## MgO
r2SCAN results
volume: 9.2 Å³/atom
observed: volume 9.34 Å³/atom (296 K, diffraction)

## cubic CaCdNi4O8 (F-43m)
LDA results
volume: 10.5 Å³/atom

## rhombohedral Tl2CS (R-3m)
PBEsol results
volume: 18.6 Å³/atom

## tetragonal Hf2N (P42/mnm)
CHGNet 0.3.0 (machine-learned potential) results
volume: 15.6 Å³/atom

## Bi3AsSe2S (Cm), at 8 GPa
PET-OMat-S (machine-learned potential) results
volume: 23.5 Å³/atom

## CdTe
PBE results
volume: 36.3 Å³/atom
observed: volume 34.01 Å³/atom (diffraction)

## tetragonal ScYN2 (P4/mmm)
LDA results
volume: 12.6 Å³/atom

## tetragonal BaPbHf2O6 (P4/mmm), (001)-plane biaxial strain: +1.6%
PBEsol results
volume: 14.4 Å³/atom

## SbSc3O6 (R3)
SevenNet-l3i5+D3(BJ) (machine-learned potential) results
volume: 12.4 Å³/atom

## ZrTiCu2 (Amm2), -1.6% biaxial strain in the (100) plane
PET-OMAD-S (machine-learned potential) results
volume: 15.2 Å³/atom

## orthorhombic TiPtSi (Pnma)
PET-MAD-S 1.6 (machine-learned potential) results
volume: 14.8 Å³/atom

## orthorhombic WRuO4 (Cmmm), (001)-plane biaxial strain: +1.2%
PBE results
volume: 11.2 Å³/atom

## SrAl2ZrO6 (Imm2), at 1.5 GPa
rigid-ion Morse (force field) results
volume: 10.4 Å³/atom

## hexagonal NbWSe4 (P-6m2)
optB86b-vdW results
volume: 21.3 Å³/atom

## tetragonal HfCo2Si (P4/mmm), -1% axial strain in the [110] direction
CHGNet 0.3.0 (machine-learned potential) results
remark: doubtful: it relaxed to a cell whose proportions differ from the given one's by over 8%
volume: 13.2 Å³/atom

## monoclinic Hf5C2N3 (C2/m), (001)-plane biaxial strain: -4.5%
LDA results
volume: 10.7 Å³/atom

## cubic perovskite BiAlO3 (Pm-3m), at 4 GPa
PET-MAD-S 1.6 (machine-learned potential) results
volume: 10.4 Å³/atom

## HfO2 (Pca21)
AM05 results
volume: 11.0 Å³/atom
observed: HfO2 (P21/c): volume 11.53 Å³/atom (diffraction)

## orthorhombic InAlO3 (Imma)
MACE-MPA-0 (machine-learned potential) results
volume: 10.3 Å³/atom

## orthorhombic Ba2SrTi3O9 (Cmmm), +0.8% axial strain in the [100] direction
r2SCAN results
volume: 12.6 Å³/atom

## trigonal Ga2PAs (P3m1)
SevenNet-0 (machine-learned potential) results
volume: 22.2 Å³/atom

## orthorhombic NbWO4 (Cmmm), (100)-plane biaxial strain: -2.4%
LDA results
volume: 10.7 Å³/atom

## hexagonal Ba2Ti2Se3Te3 (P-6m2), at 2 GPa
PET-OMAD-S (machine-learned potential) results
volume: 26.5 Å³/atom

## tetragonal LaTiO2S (P4/mmm), at 4 GPa
PET-OMat-S (machine-learned potential) results
volume: 14.9 Å³/atom

## trigonal In2BNAs2 (P3m1)
PBE results
volume: 19.6 Å³/atom

## Ge2SbGaTe5 (P3m1), -0.8% biaxial strain in the (0001) plane
rev-vdW-DF2 results
volume: 28.2 Å³/atom

## rhombohedral YSc2Al2N5 (R3m)
r2SCAN results
volume: 10.8 Å³/atom

## tetragonal Pb2ZrTiO6 (I4mm), +2.4% axial strain in the [001] direction
PBEsol results
volume: 13.5 Å³/atom

## Th2MnN3 (C2/m)
r2SCAN results
volume: 14.5 Å³/atom

## rhombohedral ZnSnO3 (R3c), (0001)-plane biaxial strain: +3%
PET-OMAD-S (machine-learned potential) results
volume: 11.6 Å³/atom

## hexagonal SrAg5 (P6/mmm)
PET-OMAD-S (machine-learned potential) results
volume: 20.8 Å³/atom
observed: volume 21.47 Å³/atom (diffraction)

## alpha-TiO (C2/m)
MACE-MPA-0 (machine-learned potential) results
volume: 10.9 Å³/atom
observed: volume 10.80 Å³/atom (diffraction)